formula & symmetry & functional & remark & result & lab value \\
\hline
FeGeSe2 & Pc & r2SCAN & - & maximum local moment m$_{max}$ 3.10 Bohr magnetons; saturation magnetization 0.00 T; energy change from FM to the most stable non-FM ordering -279 meV per magnetic atom & - \\
Li4IrH3 & R-3m & r2SCAN & - & maximum local moment m$_{max}$ 0.17 Bohr magnetons; saturation magnetization 0.03 T; magnitude of the spin polarisation of the Fermi-level density of states 12 %; energy change from FM to the most stable non-FM ordering 0.0 meV per magnetic atom & - \\
Yb2SnH2 & I4/mmm & r2SCAN & the magnetic order is undecided & maximum local moment m$_{max}$ 0.22 Bohr magnetons; saturation magnetization 0.06 T; magnitude of the spin polarisation of the Fermi-level density of states 89 %; energy change from FM to the most stable non-FM ordering 1 meV per magnetic atom & - \\
chromium ruthenium phosphide (CrRuP$_4$) & P2/m, No. 10 & r2SCAN & - & maximum local moment m$_{max}$ 2.10 Bohr magnetons; saturation magnetization 0.00 T; energy change from FM to the most stable non-FM ordering -168 meV per magnetic atom & - \\
iron indium oxide (FeInO$_3$) & R3m, No. 160 & r2SCAN & - & maximum local moment m$_{max}$ 3.68 Bohr magnetons; saturation magnetization 0.00 T; energy change from FM to the most stable non-FM ordering -283 meV per magnetic atom & - \\
vanadium aluminum boride (VAlB$_4$) & Pmmm, No. 47 & r2SCAN & - & maximum local moment m$_{max}$ 0.90 Bohr magnetons; saturation magnetization 0.00 T; magnitude of the spin polarisation of the Fermi-level density of states 0.0 %; energy change from FM to the most stable non-FM ordering -61.6 meV per magnetic atom & - \\
CaIrO3-type CoNaF$_3$ & - & PBEsol & - & maximum local moment m$_{max}$ 2.50 Bohr magnetons; saturation magnetization 0.00 T; energy change from FM to the most stable non-FM ordering -30 meV per magnetic atom & CoNaF3 (Pnma): ordered moment 2.89 μB (for Co, at 4 K, by neutron diffraction, on a powder) \\
cesium ruthenium platinum phosphide (CsRuPt$_3$P$_2$) & Amm2, No. 38 & r2SCAN & the magnetic order is undecided & maximum local moment m$_{max}$ 0.63 Bohr magnetons; saturation magnetization 0.00 T; magnitude of the spin polarisation of the Fermi-level density of states 0.0 %; energy change from FM to the most stable non-FM ordering -4 meV per magnetic atom & - \\
nickel manganese oxide (Ni$_2$MnO$_4$) & Cmmm, No. 65 & r2SCAN & - & maximum local moment m$_{max}$ 2.55 Bohr magnetons; saturation magnetization 0.50 T; energy change from FM to the most stable non-FM ordering -114 meV per magnetic atom & - \\
nickel manganese oxide (Ni$_3$MnO$_6$) & R3, No. 146 & r2SCAN+U & - & maximum local moment m$_{max}$ 2.54 Bohr magnetons; saturation magnetization 0.13 T; energy change from FM to the most stable non-FM ordering -28 meV per magnetic atom & - \\
thallium manganese vanadium iodide (Tl$_2$MnVI$_6$) & Fm$\bar{3}$m, No. 225 & r2SCAN+rVV10 & - & maximum local moment m$_{max}$ 4.46 Bohr magnetons; saturation magnetization 0.26 T; energy change from FM to the most stable non-FM ordering 10 meV per magnetic atom & - \\
lithium nickel manganese oxide (Li$_3$NiMnO$_5$) & C2, No. 5 & r2SCAN+U & - & maximum local moment m$_{max}$ 2.60 Bohr magnetons; saturation magnetization 0.00 T; energy change from FM to the most stable non-FM ordering -13 meV per magnetic atom & - \\
ε-ferric oxyhydroxide & Pmn2$_1$, No. 31 & r2SCAN+U & - & maximum local moment m$_{max}$ 3.92 Bohr magnetons; saturation magnetization 0.00 T; energy change from FM to the most stable non-FM ordering -192 meV per magnetic atom & FeO(OH) (Pnma): ordered moment 3.64 μB (for Fe, at 65 K, by neutron diffraction, on a powder); FeO(OH) (α, goethite, Pnma): saturation magnetisation 0.0025 T (298 K, approximate, weak ferromagnetism of antiferromagnet) \\
potassium copper manganese sulfide (KCuMnS$_2$) & I$\bar{4}$m2, No. 119 & r2SCAN & - & maximum local moment m$_{max}$ 3.95 Bohr magnetons; saturation magnetization 0.00 T; energy change from FM to the most stable non-FM ordering -163 meV per magnetic atom & - \\
InVSe2 & P-6m2 & r2SCAN+rVV10 & - & maximum local moment m$_{max}$ 1.01 Bohr magnetons; saturation magnetization 0.00 T; magnitude of the spin polarisation of the Fermi-level density of states 0.0 %; energy change from FM to the most stable non-FM ordering -39.7 meV per magnetic atom & - \\
strontium yttrium arsenide (SrY$_4$As$_4$) & I4/mmm, No. 139 & r2SCAN+rVV10 & - & maximum local moment m$_{max}$ 0.05 Bohr magnetons; saturation magnetization 0.02 T; magnitude of the spin polarisation of the Fermi-level density of states 46 % & - \\